First-principles data

trigonal Na$_2$ThAs$_2$(10$\bar{1}$1) surface in P$\bar{3}$m1, t$_{film}$ = 6.9 Å | HISS | ionization potential 3.42 eV
tetragonal MgCdS$_2$(100) surface in P$\bar{4}$m2, t$_{film}$ = 6.1 Å | r²SCAN+D4 | ionization potential 6.13 eV
monoclinic Cd$_4$ZnTe$_5$(010) surface in Cm, t$_{film}$ = 6.8 Å | hybrid DFT (HSE06) | ionization potential 5.74 eV
Cd2Hg3S3Se2 in Imm2, (010) surface, 8.5 Å film | SOGGA | ionization potential 5.45 eV
ScOI, sheet | hybrid DFT (HSE06) | ionization potential 6.38 eV
orthorhombic Zr$_2$S$_3$Se in Pmn2$_1$, 2D sheet, number of layers: 1 | HSE06+D3 | ionization potential 6.71 eV [observed: ZrS1.5Se0.5 (alloy, P-3m1): ionisation energy = 6.74 eV ((001) face, photoemission threshold)]
tetragonal Rb$_2$AgAuH$_6$(100) surface in I4/mmm, t$_{film}$ = 8.7 Å | hybrid DFT (HSE06) | ionization potential 5.32 eV
W$_4$MoS$_6$Te$_4$, Br-on-S substitution (site 2 of 6) in a sheet, 1-in-18 replacement | hybrid DFT (HSE06) (remark: doubtful) | ionization potential 3.92 eV